DFT results

We ran LDA on Fe2CoNi (P4/mmm) (under uniaxial strain of -0.5% in the [001] direction) and found that its mean transverse strain is 0.200 %.

When AuInSn2 (P-6m2) is calculated with r²SCAN, the calculated band gap is 0.00 eV.

We ran vdW-DF-cx on ZrS2 (P-3m1) and found that its volume is 21.9 Å³/atom.

We ran HSE06@PBE on SnSiO4 (P2_1/c) (under uniaxial strain of -1% in the [100] direction) and found that its calculated smallest direct gap is 4.038 eV.

When Sn2S2SeTe (P3m1) (+2% biaxial strain in the (0001) plane) is calculated with RPBE+D3, the density of states within about 0.2 eV of the Fermi level is 0.236 states/eV per atom.

We ran HSE06 on zinc-blende InSb (F-43m) and found that its calculated smallest direct gap is 0.179 eV. In experiments on it, the band gap is 0.17 eV (298 K, direct).

We ran LAK on VTa2Si6 (Fmmm) and found that its density of states within about 0.2 eV of the Fermi level is 0.306 states/eV per atom.

When RbMnCrF6 (Imma) is calculated with PBE+U, the energy of formation is -3.07 eV/atom.

We ran PW91 on delafossite CuInO2 and found that its volume is 14.4 Å³/atom. As measured, it has a volume of 13.60 Å³/atom (diffraction).

When HfPtSi (F-43m) is calculated with PET-OMat-S+D3(BJ) (machine-learned potential), the longitudinal speed of sound in a polycrystal is 4.662 km/s, the transverse speed of sound in a polycrystal is 2.447 km/s and the elastic Debye temperature is 308.9 K.

We ran GGA-PBE on Cu2ZnHfS4 (I-4) (remark: doubtful) and found that its hole mass (harmonic mean over directions) is 0.836 m_e.

We ran GGA-PBEsol on Pd2Ni2SiGe3 (Pm) and found that its energy of formation is -0.46 eV/atom.

We ran MS2 on L11 PtPd (R-3m) (-3% biaxial strain in the (0001) plane) and found that its density of states within about 0.2 eV of the Fermi level is 1.540 states/eV per atom, its mean Fermi velocity is 3.907 10⁵ m/s, its energy relative to the unstrained cell is 33.27 meV/atom and its mean in-plane stress, positive in tension is -13.34 GPa.

We ran MACE-MPA-0 (machine-learned potential) on MoOsSe2Te2 (P2/m) and found that its bulk modulus is 92 GPa.

When Na2WO4 (Fd-3m) is calculated with GGA-PBEsol, the volume is 13.6 Å³/atom. In experiments on it, the volume is 13.59 Å³/atom (298 K, diffraction).

We ran r²SCAN on NaCl-type CuCl and found that its calculated smallest direct gap is 2.635 eV. In the lab, CuCl (F-43m) shows a band gap of 3.39 eV (2 K).

We ran GGA-PBEsol on BaSrHfTiO6 (Pmmm) (+1.5% strain along the [001] axis, no transverse cell relaxation) (remark: doubtful) and found that its hole mass (harmonic mean over directions) is 1.251 m_e.

We ran PET-OMat-S (machine-learned potential) on Nb2Ti2CN3 (Cmmm) (under uniaxial strain of -2.25% in the [001] direction) and found that its energy relative to the unstrained cell is 6.282 meV/atom and its uniaxial stress, positive in tension is -8.569 GPa.

When 4H-GeC (P63mc) (started as P63mc (form 2)) is calculated with r²SCAN, the volume is 11.9 Å³/atom.

When fcc Co is calculated with GGA-PBEsol, the net moment is 1.60 μB/atom. Experiment gives it a saturation moment per atom of 1.75 μB (fcc, 0 K).

When CuAsPCl (P3m1) is calculated with MACE-MPA-0+D3(BJ) (machine-learned potential), the elastic constant C11 is 70.10 GPa, the elastic constant C12 is 30.02 GPa, the elastic constant C13 is 18.62 GPa, the elastic constant C33 is 46.09 GPa and the elastic constant C44 is 4.82 GPa.

We ran GGA-PBEsol on Ni4SiGe3 (Pm) (under uniaxial strain of +2% in the [001] direction) and found that its density of states within about 0.2 eV of the Fermi level is 0.316 states/eV per atom, its energy relative to the unstrained cell is 1.872 meV/atom and its uniaxial stress, positive in tension is 2.564 GPa.

When Nb5Co11 (P4mm) is calculated with MACE-MPA-0 (machine-learned potential), the bulk modulus is 209 GPa.

We ran GGA-PBEsol on FePt2Ni (Cmmm) (biaxially strained by +1% in the (001) plane) and found that its longest distance from Fe to its first shell of neighbours is 2.728 Å and its strain normal to the (001) plane is -0.754 %.